DFT results

formula, space group, system, functional, remark, result, experimental value
BiCdO2Cl, P21/m, -, r²SCAN+rVV10, -, net magnetization 0.0 μB/atom, -
triclinic O16SnTi5Zn4, P1, no spin, r²SCANh, -, computed smallest direct gap 3.87 eV; mass per unit volume 5.05 g/cm³, -
(10-12)-oriented hexagonal LiPdSb surface, P63/mmc, -, r²SCAN, -, specific surface energy 0.5 J m-2, -
(221)-oriented monoclinic B8P8RuSi15 surface, C2, -, r²SCAN, may be polar, specific surface energy 1.6 J m-2, -
(100)-oriented orthorhombic TiZr surface, Pmma, -, r²SCAN, -, specific surface energy 1.9 J m-2, -
tetragonal Al2CuO4, I41/amd, -, r²SCAN+U, -, net magnetization 0.0 μB/atom, -
monoclinic BaNi3Si2, C2/m, -, r²SCAN, -, computed band gap Eg 0.0 eV, -
(001)-oriented tetragonal Ag8In4Sr surface, I4/mmm, -, r²SCAN, -, specific surface energy 0.7 J m-2, -
tetragonal Mn5O13Sr5, P4/m, -, r²SCAN+rVV10, -, mass per unit volume 5.51 g/cm³; signed distance to the hull of all other phases (positive above) 4 meV atom⁻¹; energy of cohesion 5.49 eV atom⁻¹, -
tetragonal Mn4NdSi2, P42/mnm, -, r²SCAN, -, E_f -0.5 eV atom⁻¹, -
monoclinic Ag5Au2, C2/c, -, "r²SCAN, harmonic", -, "min. optical phonon freq. at Γ (DFT-r2SCAN, neg. if imag.) 56 cm^-1; r2SCAN frequency of the highest-lying Γ phonon before the LO-TO correction 159 cm^-1; softest cell-doubling zone-boundary phonon in r2SCAN (imaginary frequencies given as negative) 33 cm^-1; most negative vibrational frequency with the r2SCAN meta-GGA (0 if all frequencies are real) 0 cm^-1; maximum phonon frequency (r2SCAN) 160 cm^-1; mode-averaged phonon frequency ω_avg from the r2SCAN meta-GGA 100 cm^-1", -
CaMn4O8, P21/c, -, HSE06, -, computed band gap Eg 2.6 eV, -
wurtzite SeZn, P63mc, -, r²SCAN, -, mass per unit volume 5.26 g/cm³; signed distance to the hull of all other phases (positive above) -523 meV atom⁻¹; energy of cohesion 2.84 eV atom⁻¹, density = 5.266 g/cm³ (wurtzite); SeZn (F-43m): cohesive energy = 124.5 kcal/mol
(100)-oriented tetragonal Co4Mn3Si surface, I4/mmm, -, r²SCAN, -, r²SCAN ΔE_ads(O) -1.16 eV; r²SCAN ΔE_ads(N) -1.38 eV; r²SCAN adsorption energy difference ΔE_N* − ΔE_O* -0.224 eV, -
Fe3Co4Ga, P4/mmm, (112) surface, r²SCAN, -, work function 4.8 eV, -
monoclinic NiO4Te, P21/c, -, "r²SCAN+U, with faces that a learned potential relaxed and DFT didn't", -, "E_f (5 nm NP, from slabs relaxed by MLIP, not DFT) -1.091 eV atom⁻¹", -
hexagonal Mo4N3, P63/mmc, -, r²SCAN, -, rigidity modulus 161 GPa; E-modulus 420 GPa, -
orthorhombic Mn16NO31, Fmm2, -, r²SCAN+U, -, rigidity modulus 115 GPa; E-modulus 299 GPa, -
(21-1)-oriented triclinic Hf11N12 surface, P-1, -, PBEsol, -, work function 2.4 eV, -
hexagonal Ag5Sr, P6/mmm, -, r²SCAN, -, atomic volume 22 Å³/atom, volume = 21.29 Å³/atom (diffraction)
(10-10)-oriented hexagonal As2In2Sr surface, P63/mmc, -, r²SCAN, -, H2 adsorption energy ΔE_ads in the molecular state from r2SCAN -0.07 eV, -
Mn4Si7, P-4c2, (113) surface, r²SCAN, may be polar, specific surface energy 1.9 J m-2, -
(221)-oriented cubic HfRh3 surface, Pm-3m, -, r²SCAN, -, specific surface energy 2.5 J m-2, -
schreibersite (Fe2NiP), -, -, r²SCAN, -, mass per unit volume 7.52 g/cm³; signed distance to the hull of all other phases (positive above) 19 meV atom⁻¹; energy of cohesion 4.66 eV atom⁻¹; electronic density of states at the Fermi level N(EF) 0.57 per eV per atom, -